GdThSi4 (gadolinium thorium silicide) [P6/mmm] by r²SCAN → bulk modulus B 100 GPa
Hf3TaC4 [R-3m] by r²SCAN → bulk modulus B 269 GPa
D022 TaAl3 [I4/mmm] by r²SCAN → bulk modulus B 143 GPa
C1 Li2 O3 [P4_2mc] by r²SCAN → bulk modulus B 57 GPa [lab value: C1 Li2 O3 (C2/c): bulk modulus 31.5 GPa (powder, high-pressure neutron diffraction)]
HoBi2O4Br [P4/mmm] by PBE → bulk modulus B 66 GPa
WC-type NbN [P-6m2] by PBE → bulk modulus B 314 GPa [lab value: NbN (hexagonal epsilon-NbN, P63/mmc): bulk modulus 373.3 GPa (ceramic, 300 K, ultrasonic interferometry)]
EuZn2Al2 intermetallic [I4/mmm] by r²SCAN → bulk modulus B 69 GPa
NiRh2Sn2 [P-6m2] by r²SCAN → bulk modulus B 166 GPa
O11 Sc2 Te4 [C2/c] by r²SCAN → bulk modulus B 65 GPa
cobaltite (CoAsS) by r²SCAN → bulk modulus B 143 GPa
LiPt6B [R-3] by r²SCAN → bulk modulus B 205 GPa
LuScNiSi2 (lutetium scandium nickel silicide) [C2/m] by r²SCAN → bulk modulus B 120 GPa
As1 S1 Ti1 [Immm] by r²SCAN+rVV10 → bulk modulus B 113 GPa
Eu2AlTaO6 (europium aluminum tantalum oxide) [Fm-3m] by r²SCAN → bulk modulus B 194 GPa
Lu3MnC4 (lutetium manganese carbide) [Immm] by r²SCAN → bulk modulus B 148 GPa
NbNiGa intermetallic [Cmcm] by r²SCAN → bulk modulus B 191 GPa